- cadmium diiodide in R3̄m, No. 166: PBE+D3 average volume per atom 36.9 Å³/atom [expt.: CdI2 (P3m1): volume = 35.47 Å³/atom (diffraction)]
- Sr₃AsSb in Pm3̄m, No. 221, under 0.5 GPa: revTPSS average volume per atom 38.9 Å³/atom
- Ge₇C in P4̄3m, No. 215: DFT-PBEsol average volume per atom 19.7 Å³/atom
- Ba2YCu3O8 in P4/mmm, -1% biaxial strain in the (001) plane: DFT-PBE average volume per atom 12.5 Å³/atom
- ordered ZnS₀.₅Se₀.₅ in P4̄m2, No. 115, ε_biax = +1.5% in the (001) plane: LAK average volume per atom 22.3 Å³/atom
- ordered CdS₀.₇₅Te₀.₂₅ in R3̄m, No. 166: DFT (LDA) average volume per atom 21.2 Å³/atom
- wurtzite zinc monoxide: CHGNet 0.3.0 (machine-learned potential) average volume per atom 12.4 Å³/atom [expt.: volume = 11.80 Å³/atom (diffraction)]
- ordered Zr₀.₅Ti₀.₅TaSi in Amm2, No. 38, under 9 GPa: DFT (LDA) average volume per atom 15.4 Å³/atom
- SnTiCaSrO₆ in I4̄, No. 82, ε_biax = -0.5% in the (100) plane: DFT-PBE average volume per atom 12.5 Å³/atom
- RbO in F4̄3m, No. 216: DFT-PBEsol average volume per atom 29.9 Å³/atom
- ordered Cd₀.₂₅Zn₀.₇₅Se in P4̄3m, No. 215: PBE+D3 average volume per atom 24.0 Å³/atom
- BiCuSCl₂ in Cmcm, No. 63, -3% [010] uniaxial strain: DFT-PBE average volume per atom 22.3 Å³/atom [expt.: unstrained BiCuSCl2 (Cmcm): volume = 21.81 Å³/atom (diffraction)]